DFT results

FeB-type hafnium monosilicide (Pnma), +1.2% biaxial strain in the (100) plane | DFT-PBEsol | lattice parameter a: 6.773 Å | cell length b: 3.811 Å | unit cell dimension c: 5.273 Å | calculated density: 10.08 g/cm^3 | mean nearest-neighbour (NN) spacing: 2.590 Å | shortest Si–neighbor distance in the first coordination shell: 2.480 Å; vs measured: HfSi (Pnma): a = 6.889, b = 3.772, c = 5.223 Å (diffraction, on the paper's own axes); unstrained HfSi (FeB type, Pnma): density 10.27 g/cm³
HfSnO4 (P-4m2) | HSEsol | theoretical E_gap: 3.00 eV
Al8Se7S (Cm) | PBE+D3(BJ) | hole effective mass (harmonic mean over directions): 0.440 mₑ
zinc indium sulfide (Ama2) | DFT-PBEsol | hole effective mass (harmonic mean over directions): 0.527 mₑ | energy relative to the I-4 ordering: 13.44 meV per atom